Simulation summary

## LiTmMo<sub>2</sub>O<sub>8</sub> in P2/c, no. 13, spin-unpolarized
DFT-r2SCAN results
shear modulus: 32.7 GPa
Young's modulus: 87.8 GPa

## La<sub>3</sub>Pt<sub>5</sub> in P-62m, no. 189
DFT-r2SCAN results
density: 12.84 g/cm³
energy above competing phases: -12 meV/atom
cohesive energy: 6.23 eV/atom
states at Fermi level: 0.43 per eV per atom

## Hf<sub>6</sub>Rh<sub>7</sub>Ga<sub>16</sub> in Fm-3m, no. 225
DFT-r2SCAN results
magnetic moment: 0.0 μB per atom

## BiCuO2 in P21/m
DFT-HSE06 results
calculated band gap: 1.8 eV

## Sn$_2$Cu$_2$Nd in C2/m, monoclinic
r²SCAN+rVV10 results
formation energy: -0.5 eV per atom

## Fe<sub>2</sub>Pt (110) in I4/mmm, no. 139
DFT-r2SCAN results
work function: 4.7 eV

## YPd<sub>6</sub>Si<sub>4</sub> in P-6m2, no. 187
DFT-r2SCAN results
shear modulus: 57 GPa
Young's modulus: 154 GPa

## 4H-silicon carbide, Cl substitutional on Si (Cl<sub>Si</sub>)
the study of a defect in HSE06 (with r²SCAN's lattice and size correction) results
defect's donor level by HSE06, below the conduction-band bottom: 2.06 eV
defect's acceptor level by HSE06, above the valence-band top: 1.95 eV
defect's deepest level by HSE06, from the nearer band edge: 1.19 eV

## Ni<sub>2</sub>FeSbO<sub>6</sub> in R3, no. 146
DFT-HSE06 results
calculated least direct gap: 3.30 eV

## CdZnSi2P4 in I-4, In on Si's site
r²SCAN, against HSE06's band edges results
defect's acceptor level, above the valence-band top: 0.23 eV
defect's deepest level, from the nearer band edge: 0.23 eV

## Y<sub>2</sub>Zr<sub>2</sub>N<sub>3</sub> in C2/m, no. 12, Cl in an interstitial position (Cl<sub>i</sub>)
DFT-r2SCAN results
change of the cell's net moment with one Cl atom added: 0.00 μB

## MgZnGeS<sub>4</sub> in I-4, no. 82
DFT-r2SCAN results
binding energy of a hydrogen-like donor: 83.7 meV
orbital radius of a hydrogen-like donor: 11.0 Å
static permittivity that screens a point charge: 7.9

## MgAgAl in Amm2, (100) surface, sites: 1
RPA, on RPBE's structures results
adsorption energy of H in the RPA: 0.01 eV
adsorption energy of CO in the RPA: -0.05 eV
adsorption energy of H less that of CO in the RPA: 0.07 eV

## Ga<sub>2</sub>GeSe in I-42d, no. 122
a search for surface states (r²SCAN) results
calculated reach of empty surface states into the gap: 0.00 eV
calculated reach of filled surface states into the gap: 0.03 eV
calculated part of the gap that surface states fill: 0.03 eV

## LaSb in P4/mmm, (112) surface
r²SCAN+rVV10 results
surface energy: 0.8 J/m²

## Ti<sub>2</sub>SnO<sub>6</sub> in C2/m, no. 12
r²SCAN+U results
shear modulus: 91 GPa
Young's modulus: 239 GPa

## Cd<sub>3</sub>Zn<sub>12</sub>CoSe<sub>16</sub> (110) in I-43m, no. 217
DFT-r2SCAN results
surface energy: 0.4 J/m²

## Mn2Zn5 in C2/c
DFT-r2SCAN results
largest atomic moment: 3.74 μB
magnetisation: 0.00 T
size of the spin polarisation at Fermi level: 0.00 %
lead of parallel spins over the best other order: -33 meV per magnetic atom

## Y<sub>2</sub>HfN<sub>3</sub> in Immm, no. 71, Co in an interstitial position (Co<sub>i</sub>)
DFT-r2SCAN results
remark: with the framework broken
binding energy of one added Co atom: -4.89 eV

## potassium tantalate in Pnma, no. 62
DFT-r2SCAN results
density: 5.87 g/cm³
energy above competing phases: 281 meV/atom
cohesive energy: 6.11 eV/atom
lab value: KTaO3 (cubic perovskite, Pm-3m): density 7.012 g/cm³

## rhombohedral PdAl (31-42)
r²SCAN+rVV10 results
surface energy: 1.9 J/m²

## CsBeAsO4 in Pna21, (110) surface
DFT-r2SCAN results
ionization energy: 5.5 eV

## Sc<sub>16</sub>RhAl<sub>47</sub> in I4/mmm, no. 139
DFT-r2SCAN results
volume: 17 Å³ per atom

## Co<sub>4</sub>AlGe<sub>3</sub> in R3, no. 146
DFT-PBEsol results
volume: 12 Å³ per atom

## ruthenium dinitride in Pnnm, no. 58
DFT-r2SCAN results
shear modulus: 181 GPa
Young's modulus: 454 GPa

## Ca<sub>5</sub>Zn<sub>3</sub> (112) in I4/mcm, no. 140
DFT-r2SCAN results
work function: 2.7 eV

## WC-type vanadium nitride in P-6m2, no. 187, O in an interstitial position (O<sub>i</sub>)
DFT-r2SCAN results
binding energy of one added O atom: -2.11 eV
volume that one added O atom takes up: 10.5 Å³
change of the cell's net moment with one O atom added: 0.00 μB

## MgZn<sub>2</sub>Se<sub>3</sub> in Cc, no. 9
G0W0 from r²SCAN, before the exciton results
calculated band gap by G0W0, before the exciton: 3.32 eV

## InSb<sub>3</sub>Te<sub>6</sub> in R-3m, no. 166
r²SCAN+rVV10 results
exfoliation energy: 20.2 meV/Å²

## hexavanadium tridecaoxide in C2/m, no. 12
DFT-r2SCAN results
volume: 11 Å³ per atom
lab value: volume 11.49 Å³/atom (diffraction)

## Co<sub>2</sub>Ni<sub>5</sub> (31-2) in C2/c, no. 15
r²SCAN+rVV10 results
work function: 4.9 eV

## barium pyroborate in P2<sub>1</sub>/c, no. 14
DFT-r2SCAN results
shear modulus: 21 GPa
Young's modulus: 58 GPa